Computed values

Pb5S2SeTe2 in I4mm; r2SCAN; ΔH_f: -0.56 eV atom⁻¹
O₄RuTl₄ in C2/m, No. 12; r2SCAN; ΔH_f: -0.76 eV atom⁻¹
Ta2Co2AlAs in I-42d, on the lattice of Ta2Co2AlSb; PBEsol; calculated smallest direct gap: 0.841 eV
Co₄Ti₃ in I4/mmm, No. 139; BEEF-vdW; net spin moment: 0.67 Bohr magnetons per atom
HfNO₂Sc in I2₁2₁2₁, No. 24, (001) biaxial strain, ε = -1%; MACE-MPA-0 (machine-learned potential); mean atomic volume: 12.3 A^3/atom
ReS₆V₂ in Cm, No. 8, under uniaxial strain of +1.5% in the [010] direction; rVV10; mean atomic volume: 17.7 A^3/atom
RbHgNO3Cl2 in P63/mmc, on the lattice of CsHgNO3Cl2; PBEsol; CBM effective mass: 1.01 m0
Al₃GeIrSnY₃ in P6̄, No. 174, under uniaxial strain of +1.5% in the [112̄0] direction; HISS; density of states within about 0.2 eV of the Fermi energy: 0.202 states/eV per atom
Cd₃Pb₂Se₅ in Imm2, No. 44; N12-SX; calculated smallest direct gap: 2.421 eV
MoTa₃W₂ in Cmmm, No. 65, (100) biaxial strain, ε = -1%; PBEsol (remark: doubtful); E(ε) − E(0): 3.345 meV/atom
Al₁₂CuNb₈Ni₃ in R3̄m, No. 166; BEEF-vdW; ΔH_f: -0.49 eV atom⁻¹
Cl₆NbRb₂ in Fm3̄m, No. 225, using the Rb₂NbBr₆ cell parameters; PET-MAD-S 1.6 (machine-learned potential); K_0: 4 GPa
As₂B₇InP₆ in P3m1, No. 156; HSE06; density of states within about 0.4 eV of the Fermi energy: 0.076 states/eV per atom
CaFeO₆Si₂ in C2/c, No. 15, antiferromagnetic order between adjacent (001) planes; LAK (remark: doubtful: it includes the strain energy of another functional's geometry); ΔE relative to the FM-initialized calculation: -79.59 meV per Fe atom
Ba3Pd2Ag2 in Immm; PET-OMat-S (machine-learned potential); K_0: 30 GPa
Co₂MnNi₅ in Cmmm, No. 65; MACE-MPA-0 (machine-learned potential); K_0: 189 GPa
MoSiZr in I4/mmm, No. 139; r2SCAN; density ρ: 6.943 g/cm3; mean nearest-neighbour distance: 2.694 Å; length of lattice vector a: 3.784 Å; unit-cell parameter c: 14.38 Å; closest interatomic contact involving molybdenum: 2.667 Å
AlInNa₂Se₄ in I4̄, No. 82; HSE06; calculated band gap: 3.00 eV
Se₈SnV₂Zr in P2/m, No. 10, external pressure of 1 GPa; rev-vdW-DF2; calculated band gap: 0.00 eV
CdPb₂S₂Se in Imm2, No. 44, [001]–[100] shear strain: +1.5%; PBEsol; CBM effective mass: 0.17 m0
CaGeO₅Ti in C2/c, No. 15; HSE06; calculated smallest direct gap: 4.588 eV
B2 AuTi in Pm3̄m, No. 221, external pressure of 7.5 GPa; MS0 (remark: doubtful); net spin moment: 0.53 Bohr magnetons per atom
SeTeV₃ in Cmcm, No. 63; LDA (remark: doubtful: it includes the strain energy of another functional's geometry); ΔH_f: -0.36 eV atom⁻¹
Cs₃I₂ORb in Immm, No. 71; LDA; ΔH_f: -1.62 eV atom⁻¹
Fe₂Ge₂Mn₂N in C2/m, No. 12; MACE-MPA-0 (machine-learned potential); mean atomic volume: 11.5 A^3/atom
Au₃Cu₄Si in P4/mmm, No. 123, external pressure of 9 GPa; r2SCAN; mean atomic volume: 13.4 A^3/atom
LuAl2GaN4 in Cmmm; revTPSS; CBM effective mass: 0.36 m0
Mo₂SSe₅Ti in P3m1, No. 156; LDA (remark: doubtful); density of states within about 0.2 eV of the Fermi energy: 0.476 states/eV per atom
ZnAl4As4S in R3m, -1.2% biaxial strain in the (0001) plane; PBEsol; mean atomic volume: 21.8 A^3/atom
NaLiV2Se3S in C2/m, +1.5% biaxial strain in the (001) plane; r2SCAN+D3(BJ); calculated band gap: 0.37 eV
InSb (indium monoantimonide) in P6̄m2, No. 187; HSE06; ΔH_f: 0.14 eV atom⁻¹; vs expt.: InSb (cubic, F-43m): formation enthalpy = -30.5 kJ/mol (298 K)
rock-salt MgS in Fm-3m; r2SCAN (remark: without LO-TO splitting); maximum zone-center phonon frequency (no LO-TO splitting): 237 cm-1; vs expt.: highest zone-centre phonon = 240 cm⁻¹ (infrared spectroscopy)